1. cubic Zr6Au16Al7 (space group Fm-3m): r2SCAN calculated energy gap including spin-orbit interaction 0.00 eV
2. hP12-tungsten diboride: r2SCAN calculated energy gap including spin-orbit interaction 0.00 eV [measured: band gap 0 eV (metallic, no gap)]
3. SrCuSb (space group I41md): r²SCAN+rVV10 calculated energy gap including spin-orbit interaction 0.00 eV
4. TiNi15Sn4 (space group P4/mmm): r2SCAN calculated energy gap including spin-orbit interaction 0.00 eV